Simulation summary

crystal	symmetry	case	method	remark	result	lab value
tetragonal CuZr4P (101)	P4/mcc	-	DFT-r2SCAN	-	work function 3.43 eV	-
orthorhombic Ga2NiLu (112)	Cmcm	spin polarisation off	DFT-r2SCAN	-	surface energy 1.51 J/m²	-
tetragonal CaRbAs (001)	P4/nmm	-	DFT-r2SCAN	-	ionization energy 2.33 eV	-
Ruddlesden-Popper Sr2TiO4	I4/mmm	(001) surface	DFT-r2SCAN	with the H2O split	adsorption energy of H2O on a metal or metalloid ion -1.46 eV; adsorption energy of CO on a metal or metalloid ion less that of H2O 1.16 eV	-
Pb(SCN)2	C2/c	-	r2SCAN+rVV10	-	volume 18.3 Å³ per atom	volume = 18.62 Å³/atom (diffraction)
triclinic As16S17	P1	As-site Ti	r2SCAN+rVV10, against HSE06's band edges	-	defect's donor level, below the conduction-band bottom 1.76 eV; defect's acceptor level, above the valence-band top 1.35 eV; defect's deepest level, from the nearer band edge 1.18 eV; peak of the defect's emission 0.88 eV; defect's classical barrier to capture 0.41 eV	-
Ca7BeZr12O32	Cm	-	DFT-r2SCAN	-	volume 14.3 Å³ per atom	-
NpAl3	Pm-3m	-	DFT-r2SCAN	-	mean energy of a set of vacancies 1.76 eV	-
hexagonal RuZrSi	P-62m	-	DFT-r2SCAN	-	magnetic moment 0.00 μB per atom	-
orthorhombic BaSbTe3	P2_12_12_1	-	r2SCAN+rVV10	-	shear modulus 17 GPa; Young's modulus 42 GPa	-
orthorhombic IrMn2	Cmcm	-	DFT-r2SCAN	-	volume 13.8 Å³ per atom	-
rhombohedral AlGaO3 (0001)	R32	-	DFT-r2SCAN	-	surface energy 1.52 J/m²	-
trirutile Ta2CrO6	P4_2/mnm	-	DFT-HSE06	-	calculated least direct gap 1.19 eV	-
monoclinic AlCdCuTe3	Cm	-	r2SCAN+rVV10	-	energy of the cheapest swap of two unlike atoms 0.19 eV	-
tetragonal Cu2YSi2	I4/mmm	-	DFT-r2SCAN	-	spin polarisation of the current, negative for the minority spin 0.00 %; lowest plasma frequency of any direction 4.89 eV; highest plasma frequency of any direction 5.02 eV; resistivity times mean free path 16.2 10⁻¹⁶ Ω m²; resistivity times mean free path, along the best axis 14.6 10⁻¹⁶ Ω m²; resistivity times mean free path, along the worst axis 17.2 10⁻¹⁶ Ω m²	-
hexagonal MoHfN2	P6_3/mmc	-	DFT-r2SCAN	-	density 11.51 g/cm³; energy above competing phases 401 meV/atom; cohesive energy 6.27 eV/atom; states at Fermi level 0.73 per eV per atom	-